{"formula": "Ra4IrPt", "sg": "R-3m", "xc": "r2SCAN", "volume per atom [Å3/atom]": 47.6}
{"formula": "BaZnO2 (barium zinc oxide)", "sg": "P3_121, no. 152", "xc": "at 0 K, r²SCAN", "maximum clamped Pockels coefficient r^S [pm/V]": 4.14, "maximum clamped electro-optic figure of merit n³r [pm/V]": 31.4, "largest clamped electro-optic figure of merit n³r/ε with ε along the field [pm/V]": 2.38}
{"formula": "intermetallic YCd2Sn", "sg": "P4/mmm, no. 123", "xc": "r2SCAN", "lowest principal value of ρe-ph at 300 K from the r2SCAN functional [uOhm cm]": 11.02, "r2SCAN electrical resistivity anisotropy ratio (max/min)": 1.27, "phonon-limited resistivity at 77 K from the Ziman formula (r2SCAN) [uOhm cm]": 2.36, "temperature coefficient of the phonon-limited resistivity at 300 K in r2SCAN [% per K]": 0.347, "Drude relaxation time at 300 K [fs]": 13.5, "ħω_p (r²SCAN) [eV]": 5.53}
{"formula": "Ga2S3 (gallium sulfide)", "sg": "C2/c, no. 15", "xc": "r²SCAN+rVV10", "formation energy from the elements [eV per atom]": -0.76, "experimental value": "Ga2S3 (Cc): formation enthalpy -122.8 kcal/mol (298 K)"}
{"formula": "SrSnSiS4", "sg": "Ama2, no. 40", "xc": "r²SCAN+rVV10", "volume per atom [Å3/atom]": 24.1}
{"formula": "Ba3FeN3 (barium iron nitride)", "sg": "P6_3/m, no. 176", "xc": "r²SCAN+rVV10", "volume per atom [Å3/atom]": 22.0}
{"formula": "BaBeF4", "sg": "I41/a", "xc": "DD-r²SCANH with spin-orbit coupling", "theoretical bandgap energy [eV]": 13.25}
{"formula": "AcAgCdSe3 (actinium silver cadmium selenide)", "sg": "Cmcm, no. 63", "xc": "r2SCAN", "crystal density [g/cc]": 7.22, "cohesive energy Ec [eV per atom]": 3.69}
{"formula": "monoclinic RbTaO3", "sg": "C2/m, no. 12", "xc": "r2SCAN", "volume per atom [Å3/atom]": 16.7, "experimental value": "volume 16.53 Å³/atom (diffraction)"}
{"formula": "K3VO3S", "sg": "P2_1/m, no. 11", "xc": "the Bethe-Salpeter equation (on r²SCAN's bands, from G0W0's gap)", "theoretical E_opt (lowest bright exciton, QP gap from G0W0) [eV]": 3.97}
{"formula": "Zr2CS2", "sg": "P-3m1, no. 164", "xc": "r2SCAN", "crystal density [g/cc]": 4.48, "cohesive energy Ec [eV per atom]": 6.36, "N(EF) [per eV per atom]": 0.158}
{"formula": "TiSe (titanium selenide)", "sg": "P6_3/mmc, no. 194", "case": "wavelength: 633, thickness: 200", "xc": "PBEsol", "minimum plasma frequency over polarization directions [eV]": 2.82, "R at 633 nm [%]": 54, "negative of the ratio of the real to the imaginary part of the permittivity at 633 nm": 0.03, "lightness L*": 78, "redness (a*)": -1, "b* (yellowness/blueness)": 3}
{"formula": "intermetallic Mg6NiGa2", "sg": "P-62m, no. 189", "xc": "PBE, from the Fermi surface", "mean plasma energy ħω_p [eV]": 5.23}
{"formula": "Na2SbAsSe4", "sg": "P-1, no. 2", "xc": "r²SCAN+rVV10", "total magnetic moment per atom [μ_B/atom]": 0.00}
{"formula": "CsAlMo2O8 (cesium aluminum molybdenum oxide)", "sg": "P-3m1, no. 164", "xc": "r2SCAN", "high-frequency dielectric constant ε∞": 2.81, "minimum optical phonon frequency at q = 0 [cm^-1]": -37, "highest phonon frequency at Γ with the non-analytical term correction [cm^-1]": 1015}
{"formula": "LiSr2AgAs2", "sg": "P-6m2", "xc": "r²SCAN+rVV10", "crystal density [g/cc]": 5.07, "decomposition energy ΔEd (compound minus competing phases) [meV/atom]": 4, "cohesive energy Ec [eV per atom]": 3.53}
{"formula": "half-Heusler LaPtBi", "sg": "F-43m, no. 216", "xc": "HSE06", "theoretical bandgap energy [eV]": 0.00}
{"formula": "Mo3SiP2", "sg": "P-6m2, no. 187", "case": "wavelength: 633, thickness: 10", "xc": "r2SCAN", "minimum plasma frequency over polarization directions [eV]": 4.53, "R at 633 nm [%]": 39, "negative of the ratio of the real to the imaginary part of the permittivity at 633 nm": 0.00, "lightness L*": 72, "redness (a*)": -2, "b* (yellowness/blueness)": -3}
{"formula": "NaAlSiO4", "sg": "Pca21", "xc": "r²SCAN+rVV10", "minimum optical phonon frequency at q = 0 [cm^-1]": 56, "highest phonon frequency at Γ with the non-analytical term correction [cm^-1]": 1095}
{"formula": "GaBP2", "sg": "R3m, no. 160", "xc": "an independent-particle absorption spectrum (r²SCAN, shifted to HSE06's gap)", "high-frequency dielectric constant ε∞ in the independent-particle approximation": 8.99, "long-wavelength birefringence in the independent-particle approximation": 0.045, "index of refraction n(λ → ∞) at the independent-particle level": 3.00, "polarization-dependent absorption edge shift [eV]": 0.58, "theoretical offset of the absorption edge above Eg [eV]": 1.62}
{"formula": "Li2PtGe (lithium platinum germanide)", "sg": "F-43m, no. 216", "xc": "r²SCAN, from the optical spectrum", "plasma frequency ωp of the free electrons [eV]": 7.49}
{"formula": "Pb2SnIF5", "sg": "Cm, no. 8", "xc": "r²SCAN+rVV10", "E_exfol [meV/Å²]": 23.4}
{"formula": "Li3VO4 (lithium vanadium oxide)", "sg": "I-42m, no. 121", "xc": "r2SCAN", "crystal density [g/cc]": 2.69, "decomposition energy ΔEd (compound minus competing phases) [meV/atom]": 17, "cohesive energy Ec [eV per atom]": 5.13}
{"formula": "ZrNbC2 (zirconium niobium carbide)", "sg": "P6_3/mmc, no. 194", "xc": "PBEsol with the coupling to phonons", "electronic specific heat coefficient γ [mJ/(mol K²)]": 13.05}
{"formula": "SmN", "sg": "Fm-3m", "xc": "r2SCAN", "crystal density [g/cc]": 8.42, "decomposition energy ΔEd (compound minus competing phases) [meV/atom]": -287, "experimental value": "density 8.5 g/cm³ (cubic, theoretical (fully dense) density)"}
{"formula": "KMgRhF6 (potassium magnesium rhodium fluoride)", "sg": "F-43m, no. 216", "xc": "rev-vdW-DF2", "formation energy from the elements [eV per atom]": -2.59}
{"formula": "YAlF6 (yttrium aluminum fluoride)", "sg": "R-3, no. 148", "xc": "r2SCAN", "theoretical bandgap energy [eV]": 8.47}
{"formula": "SrIr2GeSi", "sg": "I4mm, no. 107", "xc": "r2SCAN", "volume per atom [Å3/atom]": 18.4}
{"formula": "chalcopyrite AgInSe2", "sg": "I-42d, no. 122", "xc": "HSE06+D3", "theoretical bandgap energy [eV]": 1.00, "experimental value": "band gap 1.24 eV (chalcopyrite)"}
{"formula": "AlTaO4 (aluminum tantalum oxide)", "sg": "Cmmm, no. 65", "xc": "r2SCAN", "crystal density [g/cc]": 7.29, "decomposition energy ΔEd (compound minus competing phases) [meV/atom]": 57, "cohesive energy Ec [eV per atom]": 6.97, "experimental value": "AlTaO4 (alumotantite, Pbcn): density 7.47 g/cm³"}
{"formula": "intermetallic Nb2Pd2Ga", "sg": "I4/mmm, no. 139", "xc": "r2SCAN", "volume per atom [Å3/atom]": 15.8}
{"formula": "Nb2B (niobium boride)", "sg": "Cmcm, no. 63", "xc": "anisotropic Eliashberg theory in PBEsol", "superconducting critical temperature Tc (anisotropic Migdal–Eliashberg) [K]": 0.7}